Computed values

Calculations on Sr5Mg [P4/mmm] with DFT (r2SCAN) yield a ΔEf of -0.01 eV atom⁻¹. Calculations on monoclinic LaAsS2 [Cm] with PET-MAD-S 1.6+D3(BJ) (machine-learned potential) yield a shear modulus (VRH average) of 12.83 GPa, an aggregate Young's modulus Y (VRH) of 33.65 GPa, a polycrystalline Poisson's ratio ν (Hill average) of 0.311, an aggregate compressional wave velocity VP of 3.487 km/s, a transverse sound velocity vt of the polycrystalline aggregate of 1.827 km/s and a Debye characteristic temperature from elastic data of 195.8 K. With SevenNet-l3i5+D3(BJ) (machine-learned potential), we obtain for triclinic Ba2CaB2Se5S [P1] a bulk modulus B0 of 34 GPa. With PBEsol on HSE06 bands + spin-orbit coupling, we obtain for orthorhombic ScSbO4 [Cmmm] a spherically averaged electron mobility μn (300 K) of 224.4 cm²/Vs, a mean mobility of electrons parallel to the strained plane at T = 300 K of 263.9 cm²/Vs and an electron mobility μe normal to the strain plane at 300 K of 145.6 cm²/Vs. With hybrid DFT (HSE06), we obtain for orthorhombic TaNbRh2In [Cmcm] an average volume per atom of 16.8 A^3/atom. Calculations on Ti2Ta3 [C2/m] with hybrid DFT (HSE06) yield a bulk modulus B0 of 167 GPa. With DFT (PBEsol), we obtain for Ba2NiAgAs2 [P-6m2] (remark: without LO-TO splitting) a highest-frequency Γ mode without LO–TO splitting of 221 cm^-1. With DSH, we obtain for monoclinic MgSnO3 [P2_1/m] a computed Eg of 5.86 eV. When MgSnO3 (phase not stated) is measured, the optical gap is 3.38 eV (film, direct allowed, spray-deposited from 1:1 Mg:Sn solution, annealed at 500 C, Tauc plot). With PBEsol+DMFT, we obtain for tetragonal YTi2Al4 [I4/mmm] a largest persistent d-electron local moment in the paramagnet of 0.340 μB, a maximum short-time (τ = 0) d-shell moment of 1.681 μB and a quasiparticle mass enhancement of 1.213. With PET-OMAD-S (machine-learned potential), we obtain for tetragonal InAl2P3 [I-4m2] (at p = 6 GPa) an average volume per atom of 20.5 A^3/atom. With PET-OMat-S (machine-learned potential), we obtain for trigonal CaMg2Sb2 [P-3m1] (+0.5% uniaxial strain parallel to [11-20]) an average volume per atom of 28.9 A^3/atom. As measured, unstrained CaMg2Sb2 (P-3m1) has a volume of 28.51 Å³/atom (diffraction). Calculations on tetragonal PbTiO3 [P4mm] (+1.5% strain along [110], no Poisson relaxation) with TASK yield a computed minimum direct energy gap of 3.325 eV. Calculations on tetragonal ordered HgS0.8Te0.2 [I-4m2] with hybrid DFT (HSE06) yield a lowest ω_opt(Γ) (< 0 if imaginary) of 15.04 cm^-1. With DD-r2SCANH, we obtain for BeMgCd2Te4 [P-42m] (+1.6% biaxial strain in the (001) plane) a computed minimum direct energy gap of 2.711 eV. With DD-r2SCANH, we obtain for Pb4SnSe3Te2 [R3m] (remark: doubtful: the cells may differ in a second way, such as a distortion that only some of them made, so their differences needn't come from the stated change) a computed Eg of 0.79 eV. With DFT (PBEsol), we obtain for hexagonal Ti6CSb2 [P-62m] (remark: doubtful) an electrical resistivity at 300 K of 131.3 μΩ cm. Calculations on trigonal ordered ZnS0.875Se0.125 [P3m1] with hybrid DFT (HSE06) (remark: doubtful: it includes the strain energy of another functional's geometry) yield a ΔEf of -0.93 eV atom⁻¹. With SevenNet-l3i5 (machine-learned potential), we obtain for tetragonal RbAuSe2 [P4/mbm] a ΔEf of -0.60 eV atom⁻¹. With r2SCAN+rVV10, we obtain for hexagonal HfMo2Se2Te4 [P-6m2] (remark: without LO-TO splitting) a highest-frequency Γ mode without LO–TO splitting of 287 cm^-1. With hybrid DFT (HSE06), we obtain for β-ZrSi (+2.4% strain along [010], no Poisson relaxation) (remark: without LO-TO splitting) a highest-frequency Γ mode without LO–TO splitting of 392 cm^-1. With WC, we obtain for tetragonal ordered Mg0.5Zn0.5O [I4_1/amd] (-2.4% uniaxial strain parallel to [001]) a strain energy per atom of 3.664 meV atom⁻¹ and a tension-positive uniaxial stress of -5.442 GPa. Calculations on rhombohedral InGa2BAs4 [R3m] ((0001) biaxial strain, ε = -1.6%) with DFT (PBEsol) yield an average volume per atom of 21.1 A^3/atom. With DFT (PBEsol), we obtain for rhombohedral Ti2CAs [R3m] an average volume per atom of 12.9 A^3/atom. Calculations on RbCdClBr2 [P21/m] with DFT (PBEsol) yield an average volume per atom of 31.6 A^3/atom.